- CaPd2SiAs (I4mm): PET-OMat-S (machine-learned potential) bulk modulus 97 GPa
- intermetallic La₂Co₂Al (#71): DFT-HSE06 (remark: without LO-TO splitting) top optical phonon 305 cm-1
- monoclinic zirconium oxide (#14): DFT-HSE06 theoretical band gap 5.22 eV; vs expt.: band gap 5.83 eV (monoclinic, direct)
- silver zinc lead telluride (Ag₂ZnPbTe₄) (#82): DFT-PBEsol (remark: without LO-TO splitting) top optical phonon 174 cm-1
- Ca2BiBr (R-3m), -1% uniaxial strain along [0001]: DFT-r2SCAN volume 32.8 Å³/atom
- intermetallic Mg₂Pb₃ (#166): DFT-r2SCAN (remark: without LO-TO splitting) top optical phonon 204 cm-1
- TaV3Pt4Al4 (P-43m): HISS hole mass (harmonic mean over directions) 0.371 m_e, energy of mixing from TaPtAl and VPtAl in the F-43m structure 15.16 meV/atom
- barium copper arsenide (BaCu₄As₂) (#166): OFR2 volume 17.4 Å³/atom; vs expt.: volume 18.09 Å³/atom (diffraction)
- strontium orthogermanate (#11), at 2 GPa: DFT-PBEsol lowest optical phonon at the zone centre (negative if imaginary) -32.65 cm⁻¹, mean electronic relative permittivity 3.382, long-wavelength refractive index (mean over directions) 1.839
- Al₄InSbP₄ (#8): DFT-r2SCAN (remark: doubtful) mean electron mass 0.36 m_e
- yttrium scandium indium nitride (Y₂ScInN₄) (#139): PET-OMAD-S (machine-learned potential) lowest optical phonon at the zone centre (negative if imaginary) 107.3 cm⁻¹
- Al3NbO7 (Cmcm): optB86b-vdW (remark: doubtful: it includes the strain energy of another functional's geometry) energy of formation -2.81 eV/atom